DFT results

According to DFT-LDA, MoF6 in Im-3m (at 6 GPa) has a C11 of 195.4 GPa, a C12 of 13.69 GPa and a C44 of -16.46 GPa.
According to r²SCAN, LaScAl2O6 in P4/mmm (at 9 GPa) has a relative change in volume ΔV/V0 of -3.737 %.
According to rVV10, S4TaV in C2/m has a density of 5.251 g/cm3, a ⟨dNN⟩ of 2.430 Å, a unit-cell parameter a of 24.73 Å, a cell length b of 3.312 Å, a lattice constant c of 5.717 Å and a lattice parameter β (conventional cell) of 103.4 degrees.
At the PBEsol+DMFT level, Mn5CoSn6 in Immm shows a maximum dynamically screened moment of a d shell in the paramagnetic state of 2.382 Bohr magnetons and a maximum equal-time d-shell moment of 2.855 Bohr magnetons.
According to r²SCAN, Ag2Ga3Zn3 in R32 has an incompressibility of 89 GPa.
At the GGA-PBEsol level, Al5FeNi4 in P4/mmm shows a calculated Eg of 0.00 eV.
At the HSE level, Br5Rb2V in I4mm (ε_[001] = -0.8%, uniaxial) shows a magnetic moment of 0.25 μB/atom.
According to EAM (force field), L12 FePd3 in Pm-3m has an average volume per atom of 14.0 Å³ per atom.
At the GGA-PBEsol level, HfN3Zr2 in P2_1/m shows a density of 9.558 g/cm3, a ⟨dNN⟩ of 2.246 Å, a unit-cell parameter a of 5.559 Å, a cell length b of 3.208 Å, a lattice constant c of 7.852 Å and a lattice parameter β (conventional cell) of 90.07 degrees.
At the PBEsol+D3 level, B2 PbS (at a pressure of 3 GPa) shows an average volume per atom of 21.5 Å³ per atom. Experimentally, PbS (Fm-3m) at ambient pressure has a volume of 25.98 Å³/atom (200 K, diffraction).
According to PBE0, KSbTe2 in R3m (at the lattice parameters of RbSbTe2) has a calculated minimum direct energy gap of 2.284 eV.
At the r²SCAN level, CsN4RbV2 in F-43m (biaxially strained by -3.6% in the (001) plane) shows a calculated Eg of 0.70 eV.
According to GGA-PBEsol, AlRuTi in Pmma has an incompressibility of 151 GPa.
According to GGA-PBEsol, TiPtO4 in P2/m has an average volume per atom of 10.6 Å³ per atom.
According to BLYP, CuO3Sr2 in Immm (biaxially strained by +3% in the (100) plane) has a mean density of states in a window of roughly ±0.2 eV centred on EF of 0.125 states/eV per atom.
At the HSE level, Co4NbPt in F-43m (biaxially strained by -1.5% in the (001) plane) shows a mean density of states in a window of roughly ±0.2 eV centred on EF of 0.348 states/eV per atom, a DOS spin polarization near EF of -58.38 % and a largest local magnetic moment (spin contribution) of 2.055 Bohr magnetons.